{"compound": "wurtzite magnesium selenide", "space_group": "P6₃mc", "method": "PBE+D3(BJ)", "computed E_gap [eV]": 2.7, "lab value": "MgSe (zinc blende, F-43m): band gap = 4.05 eV (300 K)"}
{"compound": "zinc blende gallium bismuthide", "method": "r²SCAN", "temperature of fusion (T_fus) [K]": 602.6}
{"compound": "Ir₂La", "space_group": "Fd3̄m", "system": "-1.5% biaxial strain in the (001) plane", "method": "PET-OMAD-S (machine-learned potential)", "mean atomic volume [Å³/atom]": 19, "lab value": "unstrained Ir2La (Fd-3m): volume = 18.92 Å³/atom (diffraction)"}
{"compound": "B4 magnesium oxide", "method": "GGA-PBEsol", "conduction-band effective mass [mₑ]": 0.34}
{"compound": "CoZn3O4", "space_group": "Pm", "method": "GGA-PBEsol", "unit-cell edge length a [Å]": 5.213, "unit-cell parameter b [Å]": 3.207, "c [Å]": 5.588, "crystallographic density D_x [g/cm^3]": 5.673, "average distance from each atom to its closest neighbor [Å]": 1.956, "conventional-cell β [°]": 90.00}
{"compound": "MnSe (manganese selenide)", "space_group": "Cmc2₁", "system": "+1% uniaxial strain along [010]", "method": "MACE-MPA-0+D3(BJ) (machine-learned potential)", "mean atomic volume [Å³/atom]": 25, "lab value": "unstrained MnSe (P63mc): volume = 24.70 Å³/atom (diffraction)"}
{"compound": "Sb₄Ga₃P₅As₂", "space_group": "R3m", "method": "GGA-PBEsol", "near-Fermi-level density of states (DOS, window half-width ≈ 0.4 eV) [states/eV per atom]": 0.269}
{"compound": "Ni₂EuAs₂", "space_group": "I4/mmm", "system": "-0.8% biaxial strain in the (001) plane", "method": "SevenNet-l3i5 (machine-learned potential)", "mean atomic volume [Å³/atom]": 17}
{"compound": "Pd₃YGe", "space_group": "P4mm", "method": "GGA-PBEsol", "unit-cell edge length a [Å]": 3.995, "c [Å]": 5.574, "crystallographic density D_x [g/cm^3]": 8.976, "average distance from each atom to its closest neighbor [Å]": 2.506, "shortest Y–X distance (X in the first shell) [Å]": 2.941, "longest Y bond length in the first coordination shell [Å]": 3.551}
{"compound": "Al₂RuCo", "space_group": "Fm3̄m", "method": "MACE-MPA-0 (machine-learned potential)", "aggregate compressional wave velocity V_P [km s⁻¹]": 7.231, "transverse wave speed c_T in a polycrystalline solid [km s⁻¹]": 4.201, "θ_D from elastic constants [K]": 596.2}
{"compound": "Mo₂NbTaP₄", "space_group": "Amm2", "system": "-1.5% biaxial strain in the (001) plane", "method": "MACE-MPA-0 (machine-learned potential)", "strain energy [meV atom⁻¹]": 9.109, "average in-plane stress (σ_xx + σ_yy)/2 (tensile > 0) [GPa]": -6.700}
{"compound": "CoS₂ (cobalt disulfide)", "space_group": "Pa3̄", "system": "at 1.5 GPa", "method": "GGA-PBEsol", "net magnetic moment μ [μ_B/atom]": 0.3, "lab value": "CoS2 (cubic pyrite, Pa-3) at ambient pressure: saturation moment per atom = 0.3 μB"}
{"compound": "HfZrO4", "space_group": "Pc", "method": "revPBE", "remark": "doubtful: it includes the strain energy of another functional's geometry", "formation energy from the elements [eV atom⁻¹]": -3.2}
{"compound": "Na6AsPSe8", "space_group": "P-4", "method": "GGA-PBEsol", "unit-cell edge length a [Å]": 7.254, "c [Å]": 7.288, "crystallographic density D_x [g/cm^3]": 3.791, "average distance from each atom to its closest neighbor [Å]": 2.541, "shortest P–X distance (X in the first shell) [Å]": 2.231, "longest P bond length in the first coordination shell [Å]": 2.231}
{"compound": "K2PbSnO3", "space_group": "C2", "method": "PBE+D3(BJ)", "mean atomic volume [Å³/atom]": 21}
{"compound": "ZnPbCs₂Br₆", "space_group": "Pmm2", "system": "at 3 GPa", "method": "LDA", "longest Cs bond length in the first coordination shell [Å]": 3.999, "relative change in volume ΔV/V_0 [%]": -9.493}
{"compound": "PdPtRb₄", "space_group": "R3̄m", "system": "on the lattice of K4PtPd", "method": "GGA-PBEsol", "average distance from each atom to its closest neighbor [Å]": 3.256, "average first-shell bond length around the Rb site [Å]": 3.485}
{"compound": "VZr₄C₅", "space_group": "R3̄m", "system": "-1.5% biaxial strain in the (0001) plane", "method": "PET-MAD-S 1.6 (machine-learned potential)", "strain energy [meV atom⁻¹]": 8.414, "average in-plane stress (σ_xx + σ_yy)/2 (tensile > 0) [GPa]": -7.400}
{"compound": "PtNi₃Si₄", "space_group": "Pm", "system": "-1.2% uniaxial strain along [001]", "method": "PET-OMAD-S (machine-learned potential)", "strain energy [meV atom⁻¹]": 0.776, "stress along the uniaxial loading direction (positive for tension) [GPa]": -1.655}
{"compound": "Ni₃TeP₃Cl₃", "space_group": "R3", "method": "r²SCAN", "near-Fermi-level density of states (DOS, window half-width ≈ 0.2 eV) [states/eV per atom]": 0.603}
{"compound": "InZnScC₂", "space_group": "P4̄m2", "method": "optB88-vdW", "formation energy from the elements [eV atom⁻¹]": 0.4}
{"compound": "TiO2", "space_group": "Fd-3m", "system": "-1.5% biaxial strain in the (001) plane", "method": "GGA-PBE", "frequency of the lowest Γ-point optical mode (negative values denote imaginary frequencies) [1/cm]": -50.18, "⟨ε_∞⟩": 3.222, "long-wavelength index of refraction (isotropic average)": 1.795, "n_e − n_o": 0.036, "lab value": "unstrained TiO2 (phase not stated): refractive index = 2.5 (white pigment); unstrained TiO2 (rutile, P42/mnm): electronic permittivity = 7 (single crystal, direction not clearly stated), size of the birefringence = 0.287 (mean value)"}
{"compound": "Pd₄S₅F₃", "space_group": "Imm2", "system": "at 3 GPa", "method": "GGA-PBEsol", "near-Fermi-level density of states (DOS, window half-width ≈ 0.4 eV) [states/eV per atom]": 0.670}
{"compound": "Si₂GeSn", "space_group": "R3m", "system": "-1.2% biaxial strain in the (0001) plane", "method": "GGA-PBEsol", "ε_zz (z normal to the (0001) plane) [%]": 0.590}